First-principles data

Co2Fe5Pd [Imm2] | PBEsol | average volume per atom: 11.6 Å^3/atom
Sn₂AgSe₃ [Immm], (001) plane strained biaxially by +1% | PBEsol | calculated energy gap: 0.00 eV
C9H6CrO3 [P21/m], at 1 GPa | r²SCAN+rVV10 | average volume per atom: 9.8 Å^3/atom [experiment: C9H6CrO3 (P21/m) at ambient pressure: volume 11.10 Å³/atom (100 K, diffraction)]
Ag₂Ta₂C [R3̄m] | r²SCAN+SOC | average volume per atom: 15.4 Å^3/atom